First-principles data

| Formula | Symmetry | System | Functional | Remark | Result | experiment |
|---|---|---|---|---|---|---|
| N | No. 136 | at 3 GPa | r2SCAN+D3(BJ) | without LO-TO splitting | top zone-centre optical mode 2422 cm^-1 | N2 (Pa-3) at ambient pressure: highest zone-centre phonon = 2328 cm⁻¹ (Raman) |
| Ti4ZnPd | No. 65 | - | LDA | doubtful: the average over energy may be far from the value at the Fermi level itself, and can even change the other way | N(E) within ~0.2 eV of EF 0.681 states/eV per atom | - |
| CdYSn2 | No. 123 | - | r²SCAN | without LO-TO splitting | top zone-centre optical mode 168 cm^-1 | - |
| CdHg2ZnS4 | No. 38 | - | HSE06 | - | theoretical band gap 1.34 eV | - |
| wurtzite GaN | P63mc | - | LDA | - | theoretical band gap 2.20 eV | band gap = 3.45 eV (298 K, direct) |
| AlPS2Se2 | No. 5 | - | HSE06 | - | theoretical min. direct gap 2.783 eV | - |
| Sn5GeAs6 | No. 8 | - | r2SCAN+D3(BJ) | - | unit-cell parameter a 16.37 angstrom; b 4.018 angstrom; unit-cell parameter c 10.03 angstrom; crystallographic density Dx 5.680 g cm⁻³; average distance from each atom to its closest neighbor 2.597 angstrom; interaxial angle β in the conventional cell 98.70 deg | - |
| ScTiRe4 | No. 216 | - | PET-OMat-S (machine-learned potential) | - | lowest zone-centre optic mode frequency (negative when imaginary) 107.3 cm^-1 | - |
| HgGa4As4Te | R3m | - | HSE06 | - | formation energy from the elements -0.37 eV atom⁻¹ | - |
| KSr2O6I | No. 148 | ε_biax = -1.5% in the (11-20) plane | r²SCAN | - | unit-cell parameter c 13.93 angstrom; crystallographic density Dx 4.793 g cm⁻³; average distance from each atom to its closest neighbor 2.063 angstrom; d_min(K–first shell) 2.500 angstrom; longest K bond length in the first coordination shell 2.580 angstrom; relative change in the (11-20) interplanar spacing 1.216 % | - |
| Ti2S | No. 194 | - | r²SCAN | - | crystallographic density Dx 4.400 g cm⁻³; average distance from each atom to its closest neighbor 2.470 angstrom; unit-cell parameter a 3.204 angstrom; unit-cell parameter c 10.85 angstrom; mean bond length between the Ti site and its 3 nearest neighbours 2.470 angstrom | Ti2S (Pnnm): density = 4.6 g/cm³ |
| Mn2GaSi | P4/mmm | - | PBEsol | - | bulk modulus B 173 GPa | - |
| Sb3Al2AsN2P2 | No. 8 | lattice fixed to that of In3Al2AsN2P2 | HSE06 | - | theoretical band gap 0.00 eV | - |
| MgAl2Se4 | I-42m | - | r²SCAN | - | theoretical min. direct gap 2.777 eV | - |
| InGaTe2 | No. 123 | - | MACE-MPA-0 (machine-learned potential) | - | volume per atom 28.5 Å³ per atom | - |
| SrSnHgO2Cl2 | No. 8 | - | PBEsol | - | formation energy from the elements -1.60 eV atom⁻¹ | - |